zircon-type ScVO4 (I41/amd): calculated and measured properties

Volume: experiment: 11.79 Å³/atom (296 K, diffraction) | calculated: vdW-DF3-opt2 11.77 Å³/atom; DFT (PBEsol) 11.61 Å³/atom; rSCAN 11.66 Å³/atom; TM 11.87 Å³/atom; SCAN+rVV10 11.67 Å³/atom; DFT-LDA 11.16 Å³/atom; DFT (PBE) 12 Å³/atom; PET-OMAD-S (machine-learned potential) 11.61 Å³/atom; HISS 11.53 Å³/atom; AM05 11.75 Å³/atom; WC 11.63 Å³/atom; MS0 11.95 Å³/atom; HSE06 hybrid DFT 11.72 Å³/atom; r2SCAN meta-GGA 11.72 Å³/atom
Density: experiment: 3600 kg/m³, or 3.6 g/cm³ | calculated: HSE06 hybrid DFT 3.774 g/cm³; r2SCAN meta-GGA 3.78 g/cm³; r2SCANh 3.8 g/cm³; HSE06+D3 3.87 g/cm³; DFT (PBE) 3.69 g/cm³; r2SCAN+rVV10 3.81 g/cm³; DFT (PBEsol) 3.815 g/cm³; r2SCAN+U 3.77 g/cm³